DFT results

1. LuWO4 (P2/c, No. 13): the RPA on the spins' coupling (on r2SCAN+U's orbitals) RPA energy gain of ferromagnetic over antiparallel alignment -6 meV per magnetic atom
2. ZrTiSe4 (P2/m, No. 10): r2SCAN+rVV10 volume per atom 23.9 Å^3/atom; vs lab value: volume = 23.13 Å³/atom (diffraction)
3. Hf5Si3(11-22) surface (P63/mcm, No. 193): r2SCAN meta-GGA electron work function 3.83 eV
4. antifluorite Li2S: r2SCAN meta-GGA crystallographic density Dx 1.66 g/cc, decomposition energy ΔEd (compound minus competing phases) -789 meV atom⁻¹, E_coh 3.55 eV atom⁻¹; vs lab value: density = 1.66 g/cm³, cohesive energy = 3.59 eV per atom (heats of formation)
5. SrCu3Mn4O12 (Im-3): r2SCAN+DMFT at 600 K, paramagnetic largest instantaneous local magnetic moment along one axis from DMFT 3.09 Bohr magnetons, maximum persistent local magnetic moment along one axis in the paramagnetic state (DMFT) 2.90 Bohr magnetons, PM-phase electronic gap within DMFT 1.77 eV
6. K4Na2TeO6 (P21/c): r2SCAN meta-GGA compression modulus 55 GPa
7. TaOs3(110) surface (Pm-3m, No. 221): r2SCAN meta-GGA electron work function 4.46 eV
8. HfTaRe (Imma): the RPA on the bulk modulus (on r2SCAN's orbitals) RPA bulk modulus 214 GPa
9. V4AlC3 MAX phase: r2SCAN meta-GGA compression modulus 232 GPa
10. Zr3V3C (Fd-3m, No. 227): r2SCAN meta-GGA net magnetization 0.00 Bohr magnetons per atom
11. Cs2Li3GaO4 (Ibam, No. 72): r2SCAN meta-GGA rigidity modulus 28 GPa, E 71 GPa
12. Sc3ZrIr3 (R-3), no spin: r2SCAN meta-GGA compression modulus 157 GPa
13. Ca5Al2Bi6 (Pbam, No. 55): r2SCAN meta-GGA net magnetization 0.00 Bohr magnetons per atom
14. Mn3SnC (Pm-3m, No. 221): r2SCAN meta-GGA largest atomic magnetic moment 3.04 Bohr magnetons, Js 0.00 T, magnitude of the spin polarisation P at the Fermi energy 0.00 %, FM stabilisation energy against the most favourable competing order -86 meV per magnetic atom; vs lab value: ordered moment = 2.4 μB (cubic antiperovskite, powder, for Mn, neutron diffraction), saturation moment per atom = 0.42 μB (perovskite, ferromagnetic, per Mn atom)
15. Fe5CoGa2 (R3m, No. 160): r2SCAN meta-GGA crystallographic density Dx 8.29 g/cc, decomposition energy ΔEd (compound minus competing phases) 61 meV atom⁻¹, E_coh 4.31 eV atom⁻¹, DOS at EF 0.67 per eV per atom
16. Ca2PbSiN4 (I-42m, No. 121): r2SCAN meta-GGA rigidity modulus 22 GPa, E 62 GPa